Crystal & Space group & Functional & Result & experiment \\
\hline
Pb$_2$VO$_2$(SeO$_3$)$_2$Cl & P2$_1$ & vdW-DF3-opt2 & lattice constant a 8.324 Å; lattice constant b 5.307 Å; lattice constant c 10.647 Å; cell angle β 111.43 degrees & a = 8.333, b = 5.317, c = 10.71 Å (single crystal, 293 K, single-crystal X-ray diffraction, on the paper's own axes) \\
LaOs4Sb12 & Im-3 & optB86b-vdW & volume 24 Å³/atom & - \\
alpha-manganese molybdate & - & r2SCAN & lattice constant a 10.476 Å; lattice constant b 9.475 Å; lattice constant c 7.140 Å; cell angle β 106.68 degrees & a = 10.469, b = 9.516, c = 7.143 Å (single crystal, single-crystal X-ray diffraction, on the paper's own axes) \\
LaCuOSe (lanthanum copper oxyselenide) & P4/nmm & HSE06 & volume 18 Å³/atom & volume 18.19 Å³/atom (diffraction) \\
fluorite thoria & - & vdW-DF2 & bulk modulus 171 GPa & bulk modulus 193 GPa (298 K) \\
Cs$_2$CdGe$_3$S$_8$ & P2$_1$2$_1$2$_1$ & HSEsol & calculated band gap 3.5 eV & band gap 3.38 eV (orthorhombic) \\
MnPt (platinum manganese) & P4/mmm & r2SCAN & cohesive energy 5.20 eV per atom & - \\
BaY$_2$ZnO$_5$ & Pnma & PBE+D3 & electronic permittivity 4.55 & - \\